Computed values

AuCu3-type In3Y (111) (Pm-3m, cubic), 5.3 Å film | DFT (PBEsol) | specific surface energy 0.9 J/m^2
WTa2Si6 (001) (C222, orthorhombic), 19.6 Å film | DFT (PBE) (remark: doubtful: it includes the strain energy of another functional's geometry) | specific surface energy 2.2 J/m^2
Al2CS (11-20) (P3m1, trigonal), 6.9 Å film | DFT (PBEsol) | average nearest-neighbour interatomic distance 1.993 angstrom | film thickness t from the outermost nuclear positions 5.618 angstrom | minimum interatomic distance 1.839 angstrom
Y2O3, (100) slab, about 11 Å thick, with S for the outermost O | DFT (PBEsol) | theoretical band gap 2.2 eV
RuB2 (100) (Pmmn, orthorhombic), 11.4 Å film | r2SCAN meta-GGA | average DOS within approximately ±0.2 eV of the Fermi level 0.248 states/eV per atom
NbSSe (R3m, rhombohedral), nanosheet, 2 layers | vdW-DF-cx (remark: doubtful) | WF 5.9 eV
A-La2O3 (11-20), 9.8 Å film | DFT (PBEsol) | specific surface energy 1.1 J/m^2
Fe3Ge (Pm-3m), (111) surface, 4.1 Å film | DFT (PBE) | WF 4.7 eV
tetragonal BiOBr (P4/nmm, tetragonal), neutral missing bromine atom, 24-atom cell, from the pure elements | MACE-MPA-0 (machine-learned potential) (remark: doubtful: it includes the strain energy of another functional's geometry) | formation energy E_f 2.1 eV
SnSi2CGe2 (P3m1, trigonal), neutral missing tin atom, 24-atom cell, from the pure elements | DFT (PBEsol) | formation energy E_f 3.8 eV
WHfO4 (101) (P4/mmm, tetragonal), 8.6 Å film | DFT (PBE) | average DOS within approximately ±0.2 eV of the Fermi level 0.524 states/eV per atom
tetragonal WSi2 (001) (I4/mmm, tetragonal), 7.8 Å film | DFT (PBE) | WF 4.5 eV [experimental value: WSi2 (I4/mmm): work function = 4.62 eV]
ordered In0.5Ga0.25Al0.25N (I-4, tetragonal), neutral gallium-on-indium antisite (site 1 of 2), 32-atom cell, from the pure elements | DFT (PBEsol) | formation energy E_f -0.9 eV
TaGe2 (0001) (P6_222, hexagonal), 9.1 Å film | optB88-vdW | average DOS within approximately ±0.2 eV of the Fermi level 0.823 states/eV per atom
hexagonal ZnTe (10-10) (P6_3mc, hexagonal), 3.8 Å film | HSE06@PBE | electron affinity 3.0 eV [experimental value: ZnTe (F-43m): electron affinity = 3.53 eV]
AlAs, (110) film, about 12 Å thick, with P for the outermost As | PBE0@PBE | ionization energy 6.2 eV
Sc9B3In2Sn (P-3m1, trigonal) | PW91 (remark: doubtful) | average DOS within approximately ±0.4 eV of the Fermi level 0.644 states/eV per atom
SnLiSc (F-43m, cubic), neutral tin-on-scandium antisite, 24-atom cell | MS2 | average DOS within approximately ±0.4 eV of the Fermi level 0.258 states/eV per atom
PtRh (10-10) (R-3m, rhombohedral), 6.3 Å film | DFT (PBEsol) | WF 5.3 eV
Hg2CdTe3 (010) (Imm2, orthorhombic), 6.9 Å film | DFT (PBEsol) | average nearest-neighbour interatomic distance 2.773 angstrom | film thickness t from the outermost nuclear positions 4.961 angstrom | minimum interatomic distance 2.758 angstrom
Pt2Bi3Sb (R-3), (0001) surface, 7.9 Å film | DFT (PBE) (remark: doubtful: it includes the strain energy of another functional's geometry) | specific surface energy 0.4 J/m^2
chalcopyrite GaCuS2 | DFT (PBE) | unit-cell edge length a 5.395 angstrom | c-axis lattice parameter 10.69 angstrom | crystal density 4.213 g/cm³ | average nearest-neighbour interatomic distance 2.324 angstrom | minimum interatomic distance 2.319 angstrom [experimental value: a = 5.36, c = 10.49 Å (tetragonal), density = 4.35 g/cm³ (gallite, calculated from X-ray cell)]
TaSiC2 (P3m1, trigonal) | DFT (PBEsol) | unit-cell edge length a 3.195 angstrom | c-axis lattice parameter 5.516 angstrom | crystal density 7.935 g/cm³ | average nearest-neighbour interatomic distance 1.956 angstrom | minimum interatomic distance 1.921 angstrom
dhcp Au (0001), 16.7 Å film | DFT (PBEsol) | average nearest-neighbour interatomic distance 2.868 angstrom | film thickness t from the outermost nuclear positions 14.34 angstrom | minimum interatomic distance 2.868 angstrom